Simulation summary

Q: What does PBEsol give for CaZn in Pm-3m?
A: The mean atomic volume is 23.6 Å³ per atom.

Task: estimate the r²SCAN result for FrLiHgSe2 in I-4m2.
Answer: E_onset (α = 10 μm⁻¹) 2.305 eV, optical reflectance for 589 nm light 23.07 %, refractive index n (λ = 589 nm) 2.809, optical constant k at λ = 589 nm 0.313, refractive index n (λ = 193 nm) 2.014 and optical constant k at λ = 193 nm 1.453

Q: What does r²SCAN give for Ti6Sb2O in C2/m?
A: The formation energy per atom is -0.92 eV per atom.

Task: estimate the PBEsol result for Fe3CoMnNi in P4mm (+0.8% (001) biaxial strain).
Answer: relative change in the (001) interplanar spacing -1.226 %

Task: estimate the PET-OMat-S (machine-learned potential) result for In3Ba2SrAsSb2 in Amm2 (remark: doubtful: it relaxed to a cell whose proportions differ from the given one's by over 8%).
Answer: formation energy per atom -0.64 eV per atom

Q: What does HSE06+D3 give for Ga3Se2S in P3m1 (+1.5% (0001) biaxial strain)?
A: The mean atomic volume is 24.5 Å³ per atom.

Task: estimate the PBEsol result for Sn4BiAs2 in P1.
Answer: mean atomic volume 29.9 Å³ per atom

Q: What does LDA give for PbTiS3 in Pm-3m?
A: The density of states within about 0.2 eV of the Fermi energy is 0.326 states/eV per atom.

Q: What does PBEsol give for SrPbGeSe4 in Ama2?
A: The E_onset (α = 10 μm⁻¹) is 1.924 eV, the optical reflectance for 589 nm light is 38.04 %, the refractive index n (λ = 589 nm) is 4.080, the optical constant k at λ = 589 nm is 0.730, the refractive index n (λ = 193 nm) is 1.577 and the optical constant k at λ = 193 nm is 2.083.

Q: What does PET-MAD-S 1.6 (machine-learned potential) give for NaCaSb in F-43m?
A: The mean atomic volume is 33.0 Å³ per atom.

Q: What does PBEsol give for GeO2 in C2/m?
A: The mean atomic volume is 21.5 Å³ per atom.
As measured, GeO2 (P42/mnm) has a volume of 9.21 Å³/atom (diffraction).

Task: estimate the PBEsol+D3(BJ) result for C15 UIr2.
Answer: density of states within about 0.2 eV of the Fermi energy 1.559 states/eV per atom, DOS spin polarization near EF 35.72 %, VRH shear modulus G 115.5 GPa, Young's modulus (Voigt–Reuss–Hill average) 304.5 GPa, c11 401.1 GPa and c12 218.2 GPa

Q: What does PBEsol+DMFT give for HfVMo2N2 in Amm2 (on the lattice of TiVMo2N2)?
A: The maximum long-time d-shell magnetic moment in the paramagnetic phase is 0.141 Bohr magnetons, the largest instantaneous d-shell moment m_inst is 1.744 Bohr magnetons and the mass enhancement factor is 1.175.

Task: estimate the HSE06 result for Nb3VCrN5 in R3m.
Answer: formation energy per atom -1.02 eV per atom

Task: estimate the r²SCAN result for In4AlP4Sb in Imm2 (P = 2 GPa).
Answer: mean atomic volume 25.5 Å³ per atom

Task: estimate the HSE06 result for Ag3LaGa2O6 in C2/m.
Answer: me* 0.40 mₑ